Formula	Symmetry	System	measured	Functional	Remark	Result
Fe₅CoNi₆	No. 71	-	-	PET-OMat-S (machine-learned potential)	-	E_form -0.06 eV/atom
In₅BSb₆	No. 21	-	-	PET-MAD-S 1.6 (machine-learned potential)	-	lowest q = 0 optical phonon frequency ν_opt (minus sign if imaginary) 40.52 cm^-1
ordered PbS₀.₂Te₀.₄Se₀.₄	No. 44	+1.5% strain along [010], no Poisson relaxation	-	DFT (PBEsol)	-	E_strained − E_unstrained 2.453 meV per atom; σ (uniaxial, tension positive) 1.738 GPa
VS2	P42/mnm	-	-	r2SCAN meta-GGA	-	mean atomic volume 17.3 Å³ per atom
Fe₃AlInSi₃	No. 2	-	-	evGW0@r²SCAN	-	calculated bandgap 0.84 eV
ordered Hg₀.₃₇₅Zn₀.₆₂₅S₀.₆₂₅Se₀.₃₇₅	No. 156	biaxial ε∥ = +1%, (0001) plane	-	r2SCAN meta-GGA	-	mean atomic volume 23.3 Å³ per atom
K₂SnAs₂	No. 72	-	-	r2SCAN meta-GGA	-	E_form -0.54 eV/atom
CAsF₅N₂OSe₂	No. 14	in the CAsF₅N₂OS₂ lattice	-	HISS	-	me* 4.27 m_e
ordered Ga₀.₄Al₀.₆As₀.₂Sb₀.₈	No. 8	+2% strain along [010], no Poisson relaxation	-	mBJ	doubtful	me* 0.19 m_e
RbCeTe₂	No. 166	-	-	DFT (PBEsol)	-	maximum site-projected spin moment 0.973 Bohr magnetons
CsNa₂TaTeSe₃	No. 8	-	-	B3LYP	-	calculated bandgap 2.93 eV
Cs3KF4	R3m	-	-	DFT (PBEsol)	-	me* 0.45 m_e
ordered ZnSe₀.₅Te₀.₅	No. 59	-	-	OFR2	-	E_form -0.33 eV/atom
NbAlMo₆	No. 123	+4.5% biaxial strain in (001), no Poisson relaxation	-	DFT (PBEsol)	-	density of states within about 0.2 eV of the Fermi energy 0.989 states/eV per atom; E_strained − E_unstrained 92.91 meV per atom; average in-plane normal stress (+ tensile, − compressive) 19.55 GPa
ordered Cd₀.₇₅Zn₀.₂₅Te	No. 215	-	-	DFT-LDA	-	me* 0.05 m_e
Fe₃S₄ (iron(II,III) sulfide)	No. 166	in the Bi₃S₄ lattice	unstrained Fe3S4 (Fd-3m): saturation moment per atom 0.4843 μB (powder, 10 K, magnetometry)	rVV10	-	net magnetic moment μ 0.87 μB per atom
Mg₂GeSe₄	No. 227	biaxial ε∥ = +1.5%, (001) plane	-	r2SCAN meta-GGA	-	theoretical density 4.449 g/cm3; mean NN distance 2.494 Å; smallest first-neighbour distance of magnesium 2.675 Å; largest Mg–ligand distance in the first coordination shell 2.715 Å; perpendicular strain ε⊥ along the (001) normal -1.619 %
Ga₆P₄SbAs	No. 21	in the In₆P₄SbAs lattice	-	DFT (PBEsol)	-	Voigt–Reuss–Hill shear modulus 31.40 GPa; polycrystalline Young's modulus (Hill) 62.74 GPa; Poisson's ratio νH in the Hill approximation -0.001; vL (polycrystal) 4.088 km/s; S-wave velocity of the polycrystalline material 2.892 km/s; θD from elastic constants 310.2 K
ZrRuCoGa	No. 216	-	-	DFT (PBEsol)	-	E_form -0.53 eV/atom
BaSc2S4O12	P-1	-	-	DFT (PBEsol)	-	mean atomic volume 14.8 Å³ per atom
CrNi4	I4/m	-	-	DFT (PBEsol)	-	theoretical density 9.153 g/cm3; mean NN distance 2.432 Å; cell length a 5.505 Å; c lattice constant 3.433 Å; mean Ni-site bond distance (CN = 12) 2.452 Å
Hg₃SSe₂	No. 156	-	-	Stillinger-Weber (force field)	-	mean atomic volume 27.1 Å³ per atom
Cs₂IrCl₄IBr	No. 107	-	-	BEEF-vdW	-	density of states within about 0.2 eV of the Fermi energy 0.806 states/eV per atom; near-EF spin polarization -76.15 %; maximum site-projected spin moment 0.559 Bohr magnetons
CoNi5	Cmmm	-	-	DFT (PBEsol)	-	E_form 0.00 eV/atom
Hf₄MnRh₃	No. 123	uniaxially strained by +1.6% along [110]	-	PET-OMAD-S (machine-learned potential)	-	E_strained − E_unstrained 2.047 meV per atom; σ (uniaxial, tension positive) 2.552 GPa
Cs₂GeCl₅Br	No. 107	-	-	HSE06 hybrid DFT	-	mean atomic volume 32.9 Å³ per atom
SrNi₂P₂	No. 139	biaxial ε∥ = -1.2%, (110) plane	unstrained SrNi2P2 (phase not stated): band gap 0 eV (a metal, no gap)	r2SCAN meta-GGA	-	calculated bandgap 0.00 eV
SrGeSb₂O₈	No. 12	-	-	DD-r²SCANH	-	calculated lowest direct bandgap 4.712 eV
CdCN2	R-3m	-	-	HSE12	-	calculated lowest direct bandgap 4.059 eV
Ru₂Hf₂C₃	No. 12	uniaxially strained by +0.75% along [001]	-	r2SCAN meta-GGA	-	mean atomic volume 12.5 Å³ per atom
CrPd2Zn6	C2/m	on the lattice of CrPd2Au6	-	DFT (PBEsol)	-	mean NN distance 2.708 Å; mean Zn-site bond distance (CN = 12) 2.852 Å
ScW₅	No. 12	-	-	HSE06 hybrid DFT	-	calculated bandgap 0.00 eV